r2SCAN meta-GGA run on Ir2Nb2Ca (#139) finished: volume = 21 Å³ per atom
r2SCAN meta-GGA run on CdHg3Se4 (Pmn21) finished: volume = 30 Å³ per atom
rev-vdW-DF2 run on SnSi3S6 (R3) finished: volume = 21 Å³ per atom
DFT (PBEsol) run on InPt2Hf2Sb (#122) finished: volume = 21 Å³ per atom
MACE-MPA-0 (machine-learned potential) run on Bi2LaLi3 (#12) finished: volume = 25 Å³ per atom [measured: Bi2LaLi3 (P-3m1): volume 24.06 Å³/atom (200 K, diffraction)]
PET-OMAD-S (machine-learned potential) run on Zn6RuCa2 (#164) finished: volume = 17 Å³ per atom
r2SCAN meta-GGA run on Al2MoNb (#99) finished: volume = 16 Å³ per atom
DFT (PBEsol) run on V2MnSn3Si3 (C2) finished: volume = 16 Å³ per atom
PET-OMat-S (machine-learned potential) run on NiCoPt2Fe10Mn2 (#44) finished: volume = 12 Å³ per atom
DFT (PBEsol) run on Bi5Sn2Cs6Sb (#1) (remark: doubtful: it relaxed to a cell whose proportions differ from the given one's by over 8%) finished: volume = 46 Å³ per atom
r2SCAN meta-GGA run on RuZnO4 (P2/c) finished: volume = 11 Å³ per atom
r2SCAN meta-GGA run on GaAlN2 (Pna21) finished: volume = 11 Å³ per atom
DFT (PBEsol) run on Ir4Zn5 (I4/mmm) finished: volume = 14 Å³ per atom
r2SCAN+rVV10 run on Ti3PdNi2 (P4/mmm) finished: volume = 14 Å³ per atom
PET-OMAD-S (machine-learned potential) run on In4Au6Pd3Cu3 (#69) finished: volume = 16 Å³ per atom
r2SCAN meta-GGA run on SnCa2Ba (#63) finished: volume = 40 Å³ per atom
r2SCAN meta-GGA run on Ag3CuRbFr3 (#69) finished: volume = 43 Å³ per atom
r2SCAN meta-GGA run on RhPd5 (Cmmm) finished: volume = 15 Å³ per atom
DFT (PBEsol) run on Rh4PdAl5 (P4/mmm) finished: volume = 13 Å³ per atom
DFT (PBEsol) run on Cu2ScCaGe2 (#164) finished: volume = 18 Å³ per atom
r2SCAN meta-GGA run on SnCa2Te3 (#164) finished: volume = 33 Å³ per atom
DFT (PBEsol) run on Ta4C5 (#87) finished: volume = 12 Å³ per atom
HSE06 hybrid DFT run on NiCs4O4 (#12) finished: volume = 24 Å³ per atom
PET-MAD-S 1.6 (machine-learned potential) run on SnInTi4C2 (#187) finished: volume = 15 Å³ per atom